compound, space group, system, functional, remark, result, experiment
Ba2FeO5, "I4mm, No. 107", parallel spin alignment, SOGGA, -, net spin moment 0.25 Bohr magnetons per atom, -
RbCaSbI6, "P312, No. 149", -, AK13, doubtful, CBM effective mass 4.16 m_e, -
PbSi5Ge6, P3m1, -, PET-OMat-S (machine-learned potential), -, lowest q = 0 optical phonon frequency ν_opt (minus sign if imaginary) 29.04 cm^-1, -
CSe2, P42/mnm, at 1 GPa, DD-RSH-CAM, -, calculated lowest direct bandgap 3.586 eV, -
YReCo4, "F-43m, No. 216", -, BEEF-vdW, -, density of states within about 0.2 eV of the Fermi energy 1.334 states/eV per atom; spin polarization around the Fermi energy -45.68 %; maximum local spin moment 1.643 μB, -
SrH4O2Br2, C2/m, -, SG4, -, CBM effective mass 0.45 m_e, -
Zr3InN2, "P63/mmc, No. 194", at 16 GPa, r2SCAN, -, change in cell volume -7.602 %, -
montroydite (HgO), Pnma, -, r2SCAN+rVV10, -, average volume per atom 16.1 Å³/atom, volume 16.07 Å³/atom (diffraction)
Tl4CdHgSi2S8, "P-42m, No. 111", -, r2SCAN, -, average volume per atom 24.9 Å³/atom, -
Cr2Se3, "P-31c, No. 163", -, MS1, -, calculated E_gap 0.00 eV, -
Sc2MnRh3, "P-3m1, No. 164", -, SCAN, doubtful: it includes the strain energy of another functional's geometry, formation energy -0.95 eV atom⁻¹, -
Ir3Co, "Imm2, No. 44", parallel spin alignment, HSE06, -, calculated E_gap 0.00 eV, -
TiPo, P63/mmc, -, r2SCAN, -, a-axis length 3.824 Å; lattice parameter c 7.446 Å; theoretical density 9.047 g/cc; ⟨dNN⟩ 2.888 Å, "a = 3.992, c = 6.569 Å (diffraction)"
Y3Ru2Sn, "P4/mmm, No. 123", -, PBEsol, -, "c33 105.3 GPa; c44 40.20 GPa; Voigt-Reuss-Hill Poisson ratio ν_VRH 0.336; longitudinal acoustic velocity (polycrystalline average) 4.346 km s⁻¹; speed of sound (shear waves, polycrystal) 2.162 km s⁻¹; θD from the mean sound velocity 261.2 K", -
WCu3, "I4/mmm, No. 139", -, PBEsol, -, theoretical density 12.47 g/cc; ⟨dNN⟩ 2.530 Å; a-axis length 4.148 Å; lattice parameter c 5.795 Å; avg. NN distance at the W site (12 neighbors) 2.658 Å, -
MgZn3Se4, "Cc, No. 9", -, r2SCAN+D3(BJ)-ATM, -, average volume per atom 23.3 Å³/atom, -